rhombohedral ZnHfO3 (R-3c) / HSE06 / volume 11.9 Å^3/atom
monoclinic Zn4V2O9 (P21) / r2SCAN+U / ΔEf -2.03 eV/atom
hexagonal Ba3(BO3)As (P63/mmc), (0001) surface plane / r2SCAN (remark: may be polar) / E_surf 0.67 J/m^2
orthorhombic MnFe8 (Fmmm) / r2SCAN / volume 11.9 Å^3/atom
orthorhombic TiGeO4 (Cmmm), point defect Pt_Ti / r2SCAN, against HSE06's band edges / defect donor level below the conduction band edge 2.09 eV / deepest defect energy level (above the VBM or below the CBM, whichever is closer) 0.80 eV
Y2NiMnO6 (P21/c) / r2SCAN / bulk modulus 197 GPa
monoclinic Ba15Cu8VO24 (C2) / r2SCAN+U / ΔEf -2.21 eV/atom
CuNbO3F (P-1) / r2SCAN / volume 11.6 Å^3/atom [experiment: volume 12.44 Å³/atom (diffraction)]
PbGe3S4 (Pm) / r2SCAN / shear modulus of elasticity 20 GPa / elastic modulus (E) 47 GPa
orthorhombic Sc4BiS2 (Cmcm) / r2SCAN / ΔEf -1.49 eV/atom
cubic Ni2Zn3Ge (Fd-3m) / revTPSS / magnetic moment 0.00 μB/atom
Bi3NbO7 (C2221) / r2SCAN+rVV10 / ΔEf -1.89 eV/atom
orthorhombic LiU3O8 (Amm2) / HSE06 / calculated VBM–CBM gap 3.45 eV
antiperovskite Ti3AlN / r2SCAN / ΔEf -1.04 eV/atom
tetragonal GdFeSi (P4/nmm) / r2SCAN / shear modulus of elasticity 52 GPa / elastic modulus (E) 129 GPa
tetragonal Ni2GaS3 (I-4m2) / r2SCAN / magnetic moment 0.00 μB/atom
AgCrSe2 (R3m), (11-20) surface / r2SCAN / E_surf 0.58 J/m^2
Cd3ZnS4 (P-43m) / r2SCANh / calculated VBM–CBM gap 2.34 eV
monoclinic AsSe2 (C2) / vdW-DF-cx / ΔEf -0.08 eV/atom
Ca24Mg7HgO32 (Fmmm) / r2SCAN0 / ΔEf -2.99 eV/atom
orthorhombic MgPtSi (Pnma), (112) surface plane / r2SCAN / E_surf 1.16 J/m^2
monoclinic Ag2MgSiSeS3 (Cm) / r2SCAN / shear modulus of elasticity 17 GPa / elastic modulus (E) 47 GPa
Sr3In4Pb (Cmcm) / r2SCAN+rVV10 / shear modulus of elasticity 26 GPa / elastic modulus (E) 64 GPa
monoclinic silver orthovanadate / r2SCAN+rVV10 / volume 14.1 Å^3/atom [experiment: volume 14.58 Å³/atom (100 K, diffraction)]
rhombohedral germanium telluride / r2SCANh / magnetic moment 0.00 μB/atom
La3Ga5ZrO14 (P321) / r2SCAN / ΔEf -2.88 eV/atom
orthorhombic YPt5Si3 (Cmcm) / r2SCAN / magnetic moment 0.00 μB/atom
hexagonal Hf5ZnSb3 (P63/mcm) / r2SCAN / ΔEf -0.57 eV/atom
tetragonal MgTa3Os4 (I4/mmm), (116) surface plane / r2SCAN / E_surf 2.90 J/m^2
rhombohedral NbV2C2 (R-3m) / r2SCAN / magnetic moment 0.00 μB/atom
CsMoO2F3 (Imma) / r2SCAN+rVV10 / mass density 4.27 g/cm^3 / decomposition energy (negative if stable) -28 meV atom⁻¹ / atomisation energy per atom 4.90 eV/atom [experiment: CsMoO2F3 (phase not stated): density 4.19 g/cm³ (powder, direct density measurement)]
trigonal Sc2In4O9 (P-3c1), point defect Mg_i / the study of a defect (r2SCAN, against HSE06's band edges) / ΔEf of the defect at midgap under optimal growth conditions for its formation -0.22 eV / interstitial E_f at EF = Eg/2 (elemental chemical potential) -3.10 eV